1. InTl2Pd2 in P-3m1: r²SCAN shear modulus 27 GPa, Young's modulus (Y) 72 GPa
2. Sc7NaN7 in P4/mmm: PBEsol (remark: the magnetic order is undecided) largest atomic magnetic moment 0.05 μ_B, spontaneous magnetization 0.04 T, absolute DOS spin polarization at E_F 37 %
3. tetragonal lithium manganese(III) oxide: HSE06 formation energy -2.04 eV atom⁻¹; vs lab value: formation enthalpy = -836.3 kJ/mol
4. V6Al4Ga3Zn10CuN24 in P1, point defect Li_{Zn}: the study of a defect (r2SCAN, against HSE06's band edges, with one trapped carrier's self-interaction removed) ΔH_f of the defect at E_F = E_VBM + E_g/2 in its most favorable growth limit 0.36 eV
5. CaAl2O4 in R-3m: r²SCAN formation energy -3.13 eV atom⁻¹; vs lab value: CaAl2O4 (P21/c): formation enthalpy = -2327 kJ/mol (298 K)
6. tungsten disulphide in P-6m2: HSE06+D3 calculated minimum direct band gap 2.49 eV, calculated band gap in the presence of spin-orbit coupling 1.62 eV, mass density 7.47 g/cc, signed distance to the hull of all other phases (positive above) 46 meV atom⁻¹; vs lab value: WS2 (P-6m2): optical gap = 2.0 eV (film, 1 layer, photoluminescence); WS2 (hexagonal, P63/mmc): density = 7.6 g/cm³ (298 K); WS2 (phase not stated): smallest direct gap = 2.06 eV (77 K, A exciton transition energy, exciton binding not added)
7. Hg2SnSe4 in I-4: the study of doping limits (r2SCAN+rVV10, against HSE06's band edges) p-type pinning energy relative to the VBM 0.38 eV, n-type Fermi-level pinning position below the conduction band edge -0.49 eV
8. (013) NiHfP surface in Pnma, spin polarization neglected: r²SCAN surface energy per unit area 1.90 J m⁻²